Relaxed structures from a DFT study of Au on Mg's site in MgAl2O4 (Fd-3m)

They can include metastable forms and reference structures, such as a clean host or a free molecule. Learned potentials proposed many of the starting structures, and made any amorphous part.

A periodic cell (Al24AuMg11O48, charge -1), relaxed in HSE06:
84
Lattice="-8.0847 -4.0424 4.0424 -4.0424 4.0424 8.0847 -4.0424 8.0847 -4.0424" pbc="T T T"
Al -4.058 6.046 -2.009
Al -6.097 8.06 -1.998
O -5.995 6.136 -1.887
O -9.879 3.819 -0.235
O -4.176 6.136 -0.069
O -5.993 7.95 -0.072
Al -2.047 2.034 -0.017
Al -8.062 4.022 -0.017
Al -6.072 6.052 0.01
O -3.95 1.905 0.112
O -6.167 4.136 0.118
O -7.967 5.937 0.123
Mg -7.05 1.009 1.001
Au -11.117 5.065 1.01
Mg -7.081 9.104 1.001
O -3.963 0.091 1.925
O -10.223 1.907 1.9
O -2.158 1.901 1.909
O -7.957 4.148 1.912
O -6.168 5.942 1.925
Al -4.05 2.009 2.025
Al -6.065 4.036 2.023
Al -8.062 6.075 2.038
Al -10.083 8.118 2.039
O -8.208 -0.073 2.087
O -5.951 2.13 2.133
O -4.156 3.922 2.132
O -8.159 8.014 2.149
O -12.358 3.818 2.244
O -9.877 6.293 2.244
Mg -9.131 3.06 2.992
Mg -5.057 7.08 3.03
Mg -5.095 -1.057 3.076
O -8.313 -1.794 3.809
O -10.034 -0.073 3.915
O -4.157 2.132 3.927
O -5.947 3.929 3.929
Al -8.101 0.032 4.021
Al -6.065 2.03 4.044
Al -4.032 4.034 4.032
O -8.156 6.193 3.966
O -9.974 8.013 3.964
Al -8.077 8.098 4.045
O -7.981 1.938 4.141
Al -12.139 4.021 4.061
Al -10.084 6.075 4.06
O -6.168 8.201 4.145
O -6.177 0.137 4.155
O -10.211 4.147 4.166
O -12 5.937 4.156
O -7.966 9.995 4.157
Mg -7.074 5.035 5.048
Mg -11.122 9.104 5.041
Mg -11.121 1.009 5.072
O -7.967 0.138 5.945
O -3.921 4.152 5.923
O -6.161 1.942 5.961
O -12.004 4.136 5.956
O -10.197 5.942 5.954
Al -14.121 8.061 6.026
O -7.977 8.2 5.955
Al -8.078 2.03 6.057
Al -10.099 4.036 6.058
O -14.01 6.137 6.128
Al -12.113 6.053 6.051
O -5.989 6.191 6.133
O -12.194 7.95 6.13
Al -6.07 8.097 6.053
O -9.989 2.129 6.171
O -8.193 3.93 6.175
Mg -9.046 -1.058 7.027
Mg -5.013 3.074 7.11
Mg -9.092 7.08 7.066
O -12.192 6.136 7.947
O -8.195 2.132 7.965
O -9.99 3.922 7.967
Al -10.097 2.009 8.072
Al -8.091 4.034 8.09
Al -14.132 6.047 8.065
O -10.197 0.091 8.159
O -12.011 1.905 8.172
O -6.199 4.152 8.201
O -10.214 1.901 9.964
Al -12.139 2.034 10.075

A periodic cell (Al24AuMg11O48, charge -3), relaxed in HSE06:
84
Lattice="-8.0847 -4.0424 4.0424 -4.0424 4.0424 8.0847 -4.0424 8.0847 -4.0424" pbc="T T T"
Al -4.055 6.053 -2.011
Al -6.115 8.051 -1.981
O -6.014 6.113 -1.875
Al -2.045 2.038 -0.01
Al -8.054 4.026 -0.022
Al -6.063 6.057 0.014
O -4.179 6.118 -0.037
O -6.015 7.945 -0.04
O -3.97 1.907 0.117
O -6.153 4.133 0.122
O -7.928 5.937 0.127
Mg -7.028 1.017 1.004
Au -11.122 5.065 0.993
Mg -7.09 9.125 0.988
O -10.221 1.879 1.896
O -2.21 1.896 1.918
O -7.916 4.153 1.913
O -6.158 5.947 1.936
O -4.006 0.069 1.953
Al -4.069 1.996 2.032
Al -6.055 4.048 2.02
Al -8.064 6.086 2.035
O -8.209 -0.043 2.051
O -5.949 2.147 2.133
O -4.156 3.927 2.125
O -8.13 8.047 2.154
O -12.418 3.772 2.301
O -9.827 6.369 2.29
Mg -9.2 3.138 2.917
Mg -5.055 7.09 3.029
Mg -5.192 -1.14 3.169
O -8.371 -1.707 3.747
O -10.066 -0.042 3.908
O -4.164 2.147 3.92
O -5.934 3.95 3.92
Al -8.105 0.065 4.012
Al -4.007 4.035 4.009
O -8.132 6.202 3.985
O -9.963 8.047 3.987
Al -8.072 8.1 4.044
O -7.994 1.995 4.123
Al -6.069 2.068 4.055
Al -12.138 4.027 4.062
Al -10.082 6.086 4.053
O -6.161 8.2 4.141
O -6.177 0.21 4.157
O -10.204 4.153 4.201
O -11.99 5.937 4.188
O -7.959 9.967 4.157
Mg -7.073 5.025 5.044
Mg -11.129 9.126 5.027
Mg -11.113 1.018 5.089
O -7.961 0.21 5.94
O -3.904 4.152 5.866
O -6.138 2.003 5.979
Al -8.062 2.068 6.048
O -11.995 4.133 5.963
O -10.181 5.947 5.959
Al -14.098 8.051 6.001
Al -6.068 8.094 6.049
O -7.976 8.2 5.956
Al -6.029 0.067 6.088
Al -10.097 4.048 6.062
O -13.991 6.112 6.102
Al -12.102 6.057 6.054
O -6.011 6.194 6.106
O -12.156 7.945 6.101
O -9.984 2.147 6.168
O -8.197 3.95 6.183
Mg -8.95 -1.138 6.926
Mg -9.088 7.09 7.061
Mg -4.923 3.176 7.195
O -13.856 7.812 7.782
O -12.154 6.117 7.937
Al -10.085 1.996 8.049
O -8.197 2.147 7.953
O -9.992 3.927 7.961
O -10.164 0.069 8.111
O -12 1.907 8.147
Al -8.108 4.034 8.11
Al -14.127 6.052 8.061
O -6.251 4.152 8.214
O -10.198 1.896 9.907
Al -12.127 2.037 10.073

A periodic cell (Al24AuMg11O48, charge -2, net moment 1 μB), relaxed in HSE06:
84
Lattice="-8.0847 -4.0424 4.0424 -4.0424 4.0424 8.0847 -4.0424 8.0847 -4.0424" pbc="T T T"
Al -4.059 6.045 -2.008
Al -6.108 8.052 -1.989
O -6.007 6.121 -1.88
O -9.846 3.789 -0.269
O -4.18 6.122 -0.052
O -6.006 7.943 -0.055
Al -2.048 2.033 -0.013
Al -8.059 4.019 -0.018
Al -6.07 6.051 0.014
O -3.962 1.902 0.115
O -6.162 4.13 0.121
O -7.949 5.933 0.126
Mg -7.041 1.009 1.003
Au -11.122 5.056 1
Mg -7.088 9.111 0.996
O -3.986 0.077 1.94
O -10.224 1.889 1.899
O -2.186 1.895 1.915
O -7.937 4.145 1.914
O -6.165 5.94 1.932
Al -4.06 1.999 2.03
Al -6.062 4.038 2.023
Al -8.066 6.076 2.038
Al -10.079 8.13 2.043
O -8.21 -0.062 2.071
O -5.951 2.134 2.134
O -4.157 3.921 2.13
O -8.146 8.027 2.152
O -12.392 3.789 2.276
O -9.854 6.327 2.269
Mg -9.165 3.093 2.958
Mg -5.058 7.081 3.03
Mg -5.139 -1.098 3.119
O -8.344 -1.753 3.778
O -10.051 -0.062 3.912
O -4.162 2.136 3.925
O -5.942 3.935 3.926
Al -8.105 0.044 4.018
Al -4.022 4.031 4.022
O -8.145 6.194 3.977
O -9.97 8.026 3.976
Al -8.076 8.096 4.046
O -7.99 1.963 4.133
Al -6.069 2.045 4.051
Al -12.141 4.019 4.063
Al -10.085 6.077 4.057
O -6.166 8.196 4.144
O -6.178 0.17 4.156
O -10.209 4.145 4.185
O -11.997 5.933 4.174
O -7.965 9.977 4.158
Mg -7.075 5.027 5.047
Mg -11.127 9.111 5.035
Mg -11.119 1.009 5.082
O -7.966 0.17 5.944
O -3.915 4.148 5.895
O -6.151 1.968 5.971
O -12.001 4.13 5.961
O -10.191 5.94 5.957
Al -14.111 8.052 6.015
O -7.979 8.196 5.956
Al -8.072 2.045 6.054
Al -10.099 4.038 6.06
O -14.002 6.121 6.116
Al -12.109 6.05 6.053
O -6.002 6.19 6.121
O -12.177 7.943 6.116
Al -6.071 8.093 6.051
O -9.988 2.134 6.171
O -8.196 3.935 6.18
Mg -9.003 -1.098 6.983
Mg -4.973 3.116 7.149
Mg -9.092 7.081 7.064
O -12.174 6.122 7.942
O -8.198 2.136 7.961
O -9.992 3.921 7.965
O -10.182 0.077 8.136
Al -10.093 1.999 8.062
Al -8.1 4.031 8.101
Al -14.13 6.045 8.064
O -12.007 1.902 8.161
O -6.227 4.148 8.208
O -10.207 1.896 9.937
Al -12.135 2.032 10.075

A periodic cell (Al24AuMg11O48, charge +3), relaxed in DD-RSH-CAM with forces of up to 0.11 eV/Å left:
84
Lattice="-8.0847 -4.0424 4.0424 -4.0424 4.0424 8.0847 -4.0424 8.0847 -4.0424" pbc="T T T"
Al -4.032 5.901 -1.96
O -5.923 6.147 -1.882
Al -5.973 7.987 -1.917
Al -1.92 2.098 -0.097
O -5.924 7.952 -0.08
O -10.302 4.036 -0.006
Al -8.085 4.072 0.023
Al -6.053 6.02 0.035
O -4.171 6.108 -0.036
O -6.192 4.126 0.123
O -7.982 5.945 0.106
O -1.358 0.214 0.222
O -3.738 1.849 0.18
Mg -7.174 1.069 0.966
Au -11.756 5.046 1.01
Mg -7.097 9.065 1.021
O -3.751 0.158 1.873
O -10.252 1.834 1.913
O -8.014 4.161 1.89
O -6.204 5.926 1.911
Al -4.202 2.012 2.019
Al -6.093 4.046 2.012
Al -8.09 6.026 1.987
O -10.298 6.064 2.017
O -8.232 -0.079 2.056
O -5.989 2.128 2.087
O -4.114 3.859 2.084
O -8.305 7.894 2.089
O -12.079 3.726 2.343
Mg -5.072 -1.014 3.032
Mg -9.184 3.07 3.002
Mg -5.09 7.05 3.028
O -8.019 -1.717 3.724
O -9.953 -0.117 3.916
O -4.122 2.113 3.864
O -5.924 3.935 3.879
O -8.312 6.12 3.86
O -10.082 7.906 3.881
Al -8.061 0.154 3.969
Al -6.073 2.067 4.035
Al -4.012 4.041 3.977
Al -8.15 8.016 4.025
O -6.171 0.194 4.104
O -7.973 2.004 4.126
Al -10.182 6.031 4.116
O -6.243 8.145 4.125
Al -12.114 3.99 4.206
O -10.236 4.152 4.246
O -8.028 9.889 4.187
O -12.045 5.925 4.259
Mg -7.085 5.051 5.002
Mg -11.052 1.004 5.089
Mg -11.125 9.08 5.084
O -9.433 -2.245 5.849
O -7.968 0.212 5.897
O -6.157 1.952 5.925
O -3.919 4.191 5.854
Al -6.122 0.041 6.01
O -12.038 4.171 6.043
O -10.256 5.969 6.027
O -7.984 8.097 5.956
Al -6.064 8.055 6.014
Al -8.057 2.094 6.051
Al -10.122 4.075 6.107
Al -12.193 6.083 6.124
O -5.916 6.152 6.147
O -9.949 2.187 6.195
O -14.134 6.223 6.229
O -12.339 8.009 6.241
O -8.158 3.998 6.252
Mg -4.885 2.946 6.963
Mg -9.069 7.032 7.133
Mg -8.905 -0.904 7.159
O -8.143 2.205 7.994
O -10.015 3.979 8.009
O -12.382 6.26 8.006
O -11.987 1.906 8.11
Al -10.091 2.016 8.05
Al -8.23 4.048 8.104
Al -14.251 6.013 8.111
O -10.186 0.122 8.152
O -10.199 1.938 9.915
Al -12.089 2.064 9.949
Al -10.158 0.038 10.058

A periodic cell (Al24AuMg11O48, charge +2, net moment 1 μB), relaxed in DD-RSH-CAM with forces of up to 0.45 eV/Å left:
84
Lattice="-8.0847 -4.0424 4.0424 -4.0424 4.0424 8.0847 -4.0424 8.0847 -4.0424" pbc="T T T"
Al -4.024 5.924 -1.955
Al -6.052 7.981 -1.999
O -5.943 6.14 -1.878
Al -2.001 2.016 -0.104
O -5.915 7.972 -0.116
O -10.177 4.011 -0.027
Al -8.115 4.085 0.035
Al -6.055 6.044 0.026
O -4.173 6.108 -0.033
O -6.206 4.149 0.137
O -7.978 5.971 0.127
O -3.838 1.925 0.203
Mg -7.129 1.035 0.946
Au -11.715 4.974 0.933
Mg -7.079 9.095 1
O -3.848 0.182 1.946
O -10.229 1.843 1.922
O -8.007 4.193 1.915
O -6.182 5.953 1.92
O -8.219 -0.085 2.049
Al -4.256 2.004 2.014
Al -6.098 4.061 2.02
Al -8.034 6.072 2.016
O -6.035 2.145 2.109
O -4.144 3.867 2.103
O -8.238 7.967 2.125
O -9.983 6.25 2.201
O -12.082 3.697 2.299
Mg -5.077 -1.012 3.028
Mg -9.158 3.064 3.013
Mg -5.064 7.072 3.036
O -8.026 -1.776 3.686
O -9.951 -0.158 3.924
O -4.148 2.124 3.871
O -5.938 3.937 3.893
O -8.244 6.175 3.912
O -10.025 7.952 3.915
Al -8.059 0.089 3.976
Al -6.092 2.063 4.034
Al -4.019 4.03 3.994
Al -8.11 8.07 4.043
O -6.165 0.177 4.124
O -7.985 1.958 4.133
O -6.217 8.179 4.135
Al -12.103 4.001 4.159
O -10.215 4.173 4.232
O -12.005 5.944 4.226
Al -10.127 6.058 4.18
O -8.011 9.96 4.191
Mg -7.08 5.045 5.018
Mg -11.07 0.975 5.078
Mg -11.136 9.079 5.077
O -9.428 -2.36 5.736
O -7.944 0.16 5.906
O -6.173 1.959 5.92
O -3.927 4.172 5.893
Al -6.077 0.113 6.031
Al -8.086 2.06 6.046
O -12.017 4.176 6.021
O -10.237 5.977 6.037
O -7.975 8.13 5.965
Al -6.05 8.063 6.03
Al -10.092 4.059 6.114
Al -12.173 6.086 6.116
O -5.931 6.161 6.136
O -9.97 2.154 6.18
O -8.185 3.964 6.193
O -14.091 6.21 6.213
O -12.311 8.002 6.233
Mg -5.021 3.018 7.038
Mg -8.954 -0.979 7.092
Mg -9.081 7.069 7.145
O -8.171 2.137 7.966
O -9.948 3.955 7.997
O -12.337 6.246 8.004
O -10.198 0.083 8.149
O -11.983 1.897 8.124
Al -10.065 2.014 8.053
Al -8.045 4.021 8.076
Al -14.216 6.045 8.11
O -6.167 4.113 8.17
O -10.187 1.911 9.914
Al -12.086 2.054 9.958
Al -10.143 0.018 10.069

A periodic cell (Al24AuMg11O48, net moment 1 μB), relaxed in DD-RSH-CAM:
84
Lattice="-8.0847 -4.0424 4.0424 -4.0424 4.0424 8.0847 -4.0424 8.0847 -4.0424" pbc="T T T"
Al -4.038 6.091 -2.021
O -5.959 6.187 -1.9
O -9.923 3.916 -0.181
O -4.157 6.187 -0.102
O -5.962 7.979 -0.094
Al -2.095 2.026 -0.045
Al -8.061 4.055 -0.009
Al -6.055 6.078 0
O -3.955 1.907 0.103
O -6.162 4.168 0.116
O -7.957 5.961 0.133
Mg -7.066 1.016 0.992
Au -11.112 5.353 1.006
Mg -7.067 9.111 1.014
O -3.939 0.111 1.901
O -10.216 1.935 1.901
O -2.146 1.913 1.885
O -7.937 4.163 1.915
O -6.147 5.955 1.916
Al -2.034 0.007 2.025
Al -4.047 2.013 2.017
Al -6.051 4.036 2.016
Al -10.069 8.126 2.047
O -8.208 -0.094 2.109
O -5.946 2.124 2.132
O -4.154 3.918 2.126
Al -8.003 6.073 2.058
O -8.176 7.996 2.148
O -12.298 3.916 2.194
O -9.828 6.175 2.288
Mg -5.051 -1.029 3.03
Mg -9.102 3.064 3.014
Mg -5.051 7.103 3.03
O -8.354 -1.916 3.763
O -10.007 -0.094 3.909
O -4.157 2.125 3.919
O -5.943 3.917 3.92
O -9.969 7.996 3.941
Al -8.111 0.04 4.005
Al -6.059 2.021 4.034
Al -4.037 4.029 4.025
O -8.137 6.218 3.98
O -7.969 1.913 4.148
Al -12.125 4.055 4.056
Al -10.059 6.073 4.114
Al -8.062 8.114 4.054
O -6.165 8.238 4.146
O -6.187 0.088 4.163
O -10.201 4.163 4.18
O -11.984 5.961 4.159
O -7.962 10.022 4.154
Mg -7.071 5.03 5.046
Mg -11.103 9.111 5.05
Mg -11.125 1.017 5.051
O -7.954 0.088 5.93
O -6.171 1.914 5.946
O -3.933 4.159 5.912
O -12.001 4.168 5.955
O -10.2 5.955 5.97
Al -6.075 8.112 6.041
O -7.971 8.238 5.952
Al -8.083 2.021 6.058
Al -10.101 4.035 6.066
Al -12.116 6.078 6.062
O -6.002 6.215 6.115
O -9.985 2.124 6.17
O -8.196 3.917 6.174
O -14.017 6.187 6.157
O -12.211 7.979 6.154
Mg -9.087 -1.029 7.066
Mg -5.036 3.065 7.081
Mg -9.087 7.103 7.066
O -8.197 2.125 7.96
O -9.99 3.918 7.963
O -12.218 6.187 7.959
Al -10.1 2.013 8.07
Al -8.092 4.029 8.08
Al -14.138 6.091 8.078
O -10.216 0.111 8.177
O -12.014 1.907 8.162
O -6.205 4.159 8.184
O -10.232 1.913 9.97
Al -12.162 2.025 10.022
Al -10.092 0.007 10.083

A periodic cell (Al24AuMg11O48, charge -1), relaxed in DD-RSH-CAM:
84
Lattice="-8.0847 -4.0424 4.0424 -4.0424 4.0424 8.0847 -4.0424 8.0847 -4.0424" pbc="T T T"
Al -4.06 6.048 -2.007
Al -6.094 8.06 -1.998
O -5.995 6.139 -1.882
O -9.871 3.812 -0.242
O -4.183 6.136 -0.069
O -5.994 7.945 -0.073
Al -2.045 2.037 -0.02
Al -8.063 4.019 -0.019
Al -6.076 6.051 0.011
O -3.943 1.904 0.113
O -6.173 4.138 0.123
O -7.967 5.933 0.127
Mg -7.051 1.009 0.998
Au -11.116 5.06 1.009
Mg -7.08 9.102 1.003
O -3.954 0.099 1.917
O -10.226 1.909 1.896
O -2.157 1.9 1.905
O -7.956 4.149 1.91
O -6.175 5.937 1.924
Al -4.047 2.012 2.025
Al -6.067 4.035 2.024
Al -8.064 6.076 2.04
Al -10.082 8.113 2.04
O -8.213 -0.073 2.089
O -5.946 2.132 2.136
O -4.16 3.921 2.138
O -8.16 8.013 2.153
O -12.365 3.811 2.252
O -9.871 6.298 2.251
Mg -9.126 3.055 2.997
Mg -5.058 7.08 3.03
Mg -5.087 -1.052 3.069
O -8.319 -1.787 3.803
O -10.033 -0.073 3.91
O -4.159 2.135 3.924
O -5.946 3.923 3.927
Al -8.102 0.028 4.02
Al -6.064 2.025 4.043
Al -4.035 4.035 4.035
O -8.157 6.199 3.965
O -9.969 8.013 3.962
Al -8.076 8.102 4.046
O -7.975 1.928 4.147
Al -12.141 4.019 4.06
Al -10.082 6.076 4.058
O -6.171 8.208 4.148
O -6.179 0.135 4.157
O -10.213 4.149 4.166
O -11.996 5.933 4.155
O -7.963 9.996 4.159
Mg -7.074 5.039 5.048
Mg -11.12 9.102 5.042
Mg -11.124 1.009 5.071
O -7.965 0.135 5.943
O -12 4.138 5.95
O -3.921 4.156 5.923
O -10.199 5.938 5.947
O -6.167 1.931 5.955
Al -12.111 6.052 6.047
Al -14.12 8.06 6.029
O -7.975 8.208 5.951
Al -8.079 2.025 6.058
Al -10.098 4.035 6.055
O -14.005 6.139 6.128
O -5.989 6.198 6.134
O -12.196 7.946 6.129
Al -6.071 8.102 6.051
O -9.987 2.131 6.177
O -8.195 3.923 6.176
Mg -9.053 -1.052 7.036
Mg -5.018 3.068 7.105
Mg -9.093 7.08 7.065
O -12.192 6.137 7.94
O -8.198 2.135 7.963
O -9.984 3.921 7.962
Al -10.098 2.012 8.075
Al -8.087 4.035 8.087
Al -14.13 6.049 8.063
O -10.205 0.099 8.169
O -12.009 1.904 8.179
O -6.199 4.156 8.202
O -10.217 1.9 9.965
Al -12.142 2.038 10.077

A periodic cell (Al24AuMg11O48, charge -2, net moment 1 μB), relaxed in DD-RSH-CAM:
84
Lattice="-8.0847 -4.0424 4.0424 -4.0424 4.0424 8.0847 -4.0424 8.0847 -4.0424" pbc="T T T"
Al -4.062 6.047 -2.005
Al -6.104 8.052 -1.988
O -6.009 6.123 -1.875
O -9.835 3.779 -0.278
O -6.008 7.938 -0.056
Al -2.047 2.037 -0.016
Al -8.06 4.016 -0.021
Al -6.074 6.049 0.015
O -4.188 6.121 -0.05
O -3.956 1.902 0.116
O -6.168 4.132 0.126
O -7.948 5.928 0.131
Mg -7.041 1.009 1
Au -11.122 5.055 1.001
Mg -7.086 9.109 0.997
O -3.975 0.086 1.931
O -10.227 1.891 1.895
O -2.186 1.895 1.911
O -7.936 4.146 1.912
O -6.171 5.935 1.931
Al -4.057 2.003 2.029
Al -6.064 4.037 2.024
Al -8.066 6.078 2.041
Al -10.078 8.125 2.045
O -8.215 -0.059 2.071
O -5.945 2.136 2.137
O -4.162 3.92 2.138
O -8.147 8.027 2.157
O -12.4 3.779 2.287
O -9.843 6.334 2.28
Mg -9.16 3.087 2.963
Mg -5.06 7.082 3.029
Mg -5.131 -1.093 3.113
O -8.354 -1.744 3.768
O -10.052 -0.059 3.907
O -4.164 2.139 3.921
O -5.942 3.927 3.925
Al -8.106 0.04 4.017
Al -6.068 2.038 4.05
Al -4.025 4.032 4.026
O -8.145 6.201 3.978
O -9.965 8.027 3.976
Al -8.076 8.1 4.047
O -7.983 1.951 4.139
Al -12.143 4.016 4.063
Al -10.081 6.078 4.056
O -6.169 8.204 4.146
O -6.179 0.168 4.158
O -10.21 4.146 4.186
O -11.992 5.928 4.174
O -7.961 9.977 4.161
Mg -7.075 5.03 5.047
Mg -11.125 9.109 5.036
Mg -11.122 1.009 5.081
O -7.965 0.168 5.943
O -3.915 4.152 5.895
O -6.158 1.956 5.965
O -11.997 4.132 5.955
O -10.192 5.935 5.951
Al -12.107 6.049 6.049
Al -14.111 8.052 6.018
Al -6.073 8.099 6.05
O -7.977 8.204 5.954
Al -8.073 2.038 6.055
Al -10.098 4.037 6.058
O -13.997 6.123 6.114
O -6.003 6.199 6.119
O -12.178 7.938 6.115
O -9.986 2.136 6.178
O -8.198 3.927 6.18
Mg -9.01 -1.093 6.992
Mg -4.978 3.11 7.144
Mg -9.093 7.082 7.063
O -12.172 6.121 7.934
O -8.201 2.139 7.959
O -9.985 3.92 7.96
O -10.191 0.086 8.147
Al -10.094 2.003 8.066
Al -8.096 4.032 8.097
Al -14.128 6.047 8.061
O -12.006 1.902 8.166
O -6.227 4.153 8.208
O -10.212 1.895 9.937
Al -12.139 2.037 10.075

A periodic cell (Al24AuMg11O48, charge -3), relaxed in DD-RSH-CAM:
84
Lattice="-8.0847 -4.0424 4.0424 -4.0424 4.0424 8.0847 -4.0424 8.0847 -4.0424" pbc="T T T"
Al -4.059 6.052 -2.008
Al -6.112 8.051 -1.981
O -6.018 6.114 -1.869
O -4.344 7.799 -1.726
Al -2.046 2.044 -0.015
Al -8.052 4.022 -0.024
Al -6.068 6.055 0.016
O -4.189 6.116 -0.033
O -6.018 7.939 -0.04
O -3.966 1.907 0.118
O -6.158 4.134 0.126
O -7.927 5.931 0.133
Mg -7.028 1.018 1
Au -11.122 5.067 0.993
Mg -7.088 9.123 0.99
O -3.994 0.081 1.941
O -10.225 1.882 1.892
O -2.211 1.897 1.913
O -7.914 4.153 1.912
O -6.163 5.941 1.935
O -8.214 -0.037 2.049
Al -4.064 2 2.031
Al -6.058 4.046 2.022
Al -8.062 6.088 2.04
O -5.942 2.148 2.135
O -4.161 3.927 2.133
O -8.13 8.049 2.16
O -9.811 6.378 2.306
Mg -9.195 3.133 2.922
Mg -5.057 7.091 3.027
Mg -5.183 -1.137 3.164
O -8.387 -1.693 3.731
O -10.068 -0.036 3.903
O -4.165 2.15 3.917
O -5.935 3.94 3.919
Al -8.106 0.062 4.011
Al -4.012 4.036 4.014
O -8.129 6.21 3.988
O -9.957 8.049 3.987
Al -8.071 8.106 4.046
O -7.987 1.983 4.13
Al -6.068 2.06 4.054
Al -12.141 4.022 4.064
Al -10.077 6.087 4.054
O -6.163 8.208 4.142
O -6.178 0.207 4.158
O -10.205 4.152 4.203
O -11.984 5.931 4.189
O -7.956 9.968 4.161
Mg -7.073 5.029 5.044
Mg -11.127 9.123 5.028
Mg -11.117 1.018 5.089
O -7.96 0.207 5.939
O -3.905 4.157 5.865
O -6.145 1.99 5.972
Al -8.063 2.06 6.049
O -11.99 4.134 5.958
O -10.181 5.941 5.954
Al -12.1 6.055 6.048
Al -14.098 8.051 6.004
O -7.975 8.208 5.954
Al -6.027 0.062 6.09
Al -10.094 4.046 6.059
O -13.986 6.114 6.098
O -6.015 6.205 6.102
O -12.157 7.939 6.098
O -9.982 2.148 6.175
O -8.198 3.94 6.182
Mg -8.955 -1.136 6.934
Mg -9.089 7.091 7.06
Mg -4.926 3.172 7.191
O -13.841 7.798 7.771
O -12.15 6.115 7.927
O -8.2 2.15 7.952
O -9.984 3.926 7.956
O -10.175 0.08 8.123
Al -10.086 2 8.053
Al -8.103 4.035 8.105
Al -14.125 6.052 8.058
O -12 1.907 8.151
O -6.252 4.158 8.213
O -10.203 1.897 9.906
Al -12.132 2.043 10.071
Al -14.155 4.06 10.089

A periodic cell (Al24AuMg11O48, charge +1, net moment 2 μB), relaxed in DD-RSH-CAM with forces of up to 0.12 eV/Å left:
84
Lattice="-8.0847 -4.0424 4.0424 -4.0424 4.0424 8.0847 -4.0424 8.0847 -4.0424" pbc="T T T"
Al -4.029 6.035 -2.028
O -5.932 6.203 -1.913
O -9.971 3.929 -0.134
O -4.14 6.209 -0.128
O -5.928 7.994 -0.127
Al -2.093 2.019 -0.042
Al -8.022 4.063 0.004
Al -6.043 6.085 -0.005
O -3.949 1.901 0.106
O -6.15 4.176 0.108
O -7.956 5.961 0.122
Mg -7.073 1.015 1
Au -11.111 5.214 1.006
Mg -7.064 9.108 1.009
O -3.94 0.112 1.898
O -10.217 1.922 1.9
O -2.133 1.902 1.883
O -7.941 4.167 1.906
O -6.142 5.961 1.9
Al -2.071 0.012 2.006
Al -4.05 2.019 2.013
Al -6.042 4.038 2.019
O -8.207 -0.11 2.117
O -5.949 2.129 2.129
O -12.25 3.929 2.146
O -4.15 3.92 2.121
Al -8.002 6.075 2.052
O -8.179 7.984 2.143
O -9.856 6.173 2.26
Mg -5.049 -1.016 3.017
Mg -9.092 3.053 3.025
Mg -5.046 7.085 3.035
O -8.324 -1.924 3.793
O -10 -0.11 3.91
O -4.155 2.124 3.916
O -5.942 3.92 3.917
O -9.974 7.984 3.938
Al -8.102 0.04 4.014
Al -6.06 2.019 4.032
Al -4.043 4.03 4.02
O -8.152 6.201 3.965
Al -8.069 8.091 4.048
O -7.968 1.909 4.148
Al -12.112 4.063 4.095
Al -10.065 6.075 4.115
O -6.167 8.214 4.149
O -6.187 0.077 4.162
O -10.211 4.167 4.176
O -11.995 5.961 4.161
O -7.959 10.006 4.158
Mg -11.117 1.015 5.044
Mg -7.07 5.028 5.047
Mg -11.108 9.108 5.053
O -7.955 0.077 5.93
O -6.174 1.909 5.942
O -3.93 4.152 5.921
O -12.009 4.176 5.967
O -10.217 5.961 5.975
O -7.967 8.214 5.95
Al -6.038 0.042 6.079
Al -8.085 2.019 6.057
Al -10.098 4.038 6.074
Al -12.122 6.085 6.074
O -5.986 6.195 6.131
Al -6.067 8.086 6.05
O -9.988 2.129 6.168
O -8.2 3.92 6.175
O -14.03 6.203 6.185
O -12.244 7.994 6.189
Mg -9.099 -1.016 7.068
Mg -5.046 3.044 7.071
Mg -9.082 7.085 7.071
O -8.201 2.124 7.962
O -9.996 3.92 7.967
O -12.245 6.209 7.977
Al -10.104 2.019 8.066
Al -8.096 4.03 8.074
Al -14.145 6.035 8.088
O -10.219 0.112 8.177
O -12.011 1.901 8.168
O -6.196 4.152 8.187
Al -10.111 0.012 10.046
O -10.234 1.902 9.983
Al -12.159 2.019 10.024
